Simulation summary

Crystal, Space group, System, Functional, Remark, Volume [Å³/atom], measured
InScPI, "P4mm, No. 99", -, rev-vdW-DF2, -, 29.9, -
LiVSe2, "R-3m, No. 166", P = 4 GPa, DFT-PBEsol, -, 16.9, -
HfTiZr2O8, I-42m, +1.5% biaxial strain in the (001) plane, PET-OMat-S (machine-learned potential), -, 11.4, -
YRu3Si2, "P6/mmm, No. 191", -1% (0001) biaxial strain, PET-OMAD-S (machine-learned potential), -, 15.5, -
ZrTa2C3, "P21/m, No. 11", -, DFT-r2SCAN, -, 11.7, -
RhCo3Ni4Al8, "P4/mmm, No. 123", uniaxial strain ε = -1.2% along [001], PET-OMAD-S (machine-learned potential), -, 11.7, -
alpha-quartz SiO2, "P3221, No. 154", -1.6% (0001) biaxial strain, Vashishta (force field), -, 12.3, unstrained SiO2 (P3121): volume = 12.62 Å³/atom (diffraction)
FeBNP, P-6m2, -, rev-vdW-DF2, not the ground state, 11.7, -
PbAl2HfO6, "Imm2, No. 44", -, DFT-PBE, -, 10.9, -
double perovskite Ba2LuNbO6, -, -, CHGNet 0.3.0 (machine-learned potential), -, 15.1, -
Ge2Ga2S5, "P-3m1, No. 164", -, rev-vdW-DF2, -, 19.3, -
Co6PtNi, "P-6m2, No. 187", -, EAM (force field), -, 11.4, -
ZnCo2Ge, "Fm-3m, No. 225", -, DFT-r2SCAN, -, 11.5, -
Hf3GeO8, C2/m, -, vdW-DF2, -, 12.6, -
ordered Sn0.375Si0.625, "Amm2, No. 38", -, GFN1-xTB (tight binding), -, 25.4, -
MgLa2TiO6, "P21/c, No. 14", -, DFT (LDA), -, 11.8, volume = 12.10 Å³/atom (diffraction)
MoSi7C8, "R3m, No. 160", P = 4 GPa, GFN1-xTB (tight binding), -, 11.4, -
ordered BaTiSe1.5Te1.5, "P-6m2, No. 187", P = 2 GPa, DFT (LDA), -, 26.1, -
WMo6C7, P-6m2, at 2 GPa, DFT-PBE, -, 10.4, -
Ga3AlAs4, P3m1, -, PET-MAD-S 1.6 (machine-learned potential), -, 22.9, -
NbMoN2, "Pmm2, No. 25", -, MACE-MPA-0 (machine-learned potential), -, 10.5, -
LiMn2S4, "Fd-3m, No. 227", uniaxial strain ε = -0.75% along [110], SevenNet-0 (machine-learned potential), -, 17.0, -
CSi3O8, "P3m1, No. 156", -, DFT-PBE, -, 15.4, -
PdNi7Ge4Si4, Pm, +1.6% uniaxial strain along [001], DFT-PBEsol, -, 12.9, -
2H-Si0.5Ge0.5, -, -, DFT-PBEsol, -, 21.2, -
cubic HfO2, -, -, PET-OMat-S (machine-learned potential), -, 10.9, volume = 11.15 Å³/atom (diffraction)
PtCu5, "C2/m, No. 12", uniaxial strain ε = +1% along [001], PET-OMAD-S (machine-learned potential), -, 12.1, -
rhombohedral YOF, -, -, SevenNet-l3i5 (machine-learned potential), -, 13.6, volume = 13.10 Å³/atom (diffraction)
PtNiSi2, "Pmc21, No. 26", P = 15 GPa, DFT-PBE, -, 12.9, -
ordered InP0.375As0.625, "Pm, No. 6", "Pm configuration, 54% heteroatomic pairs", GFN1-xTB (tight binding), -, 27.5, -
ordered Hf0.5Zr0.5Mo2, "F-43m, No. 216", -, DFT-PBE, -, 18.2, -
ordered CuS0.5Se0.5, "P-6m2, No. 187", -, DFT-PBEsol, -, 15.3, -